## LuVBi2 (R-3m)
r2SCAN+rVV10 results
mass per unit volume: 10.22 g/cm³
energy relative to competing phases: 160 meV/atom
cohesive energy per atom: 3.98 eV atom⁻¹
electronic DOS g(EF): 0.61 per eV per atom

## CrTiF8 (I4/mcm)
r2SCAN+U+rVV10 results
E_form: -2.98 eV atom⁻¹

## NdMn2Ge2 (I4/mmm)
r2SCAN meta-GGA results
mass per unit volume: 6.98 g/cm³
energy relative to competing phases: -121 meV/atom
electronic DOS g(EF): 0.45 per eV per atom

## Al2VO4 (R-3m)
r2SCAN meta-GGA results
atomic volume: 10.7 Å3/atom

## SmBiMoO5 (P-1)
r2SCAN+rVV10 results
atomic volume: 15.4 Å3/atom

## PbO (Ibam)
HSE06 hybrid DFT results
calculated VBM–CBM gap: 2.85 eV
experiment: PbO (tetragonal alpha-PbO, P4/nmm): band gap 1.9 eV (optical measurement)

## Sn3GeTe4 (I4/mmm)
r2SCAN+rVV10 results
mass per unit volume: 6.62 g/cm³
energy relative to competing phases: 190 meV/atom
cohesive energy per atom: 3.10 eV atom⁻¹
electronic DOS g(EF): 0.47 per eV per atom

## Mn2PdBi2 (Cm)
r2SCAN+rVV10 results
atomic volume: 22.6 Å3/atom

## V2NiCu (P4_2/mmc)
r2SCAN meta-GGA results
E_form: -0.08 eV atom⁻¹

## MnCr2VTe6 (R-3)
r2SCAN with spin-orbit coupling in second variation results
r2SCAN m_orb at the site with the largest local moment: 0.035 Bohr magnetons

## Ta3Fe2Si (P2/m)
r2SCAN meta-GGA results
calculated VBM–CBM gap: 0.00 eV

## Th2PTe (R-3m)
r2SCAN+rVV10 results
atomic volume: 28.1 Å3/atom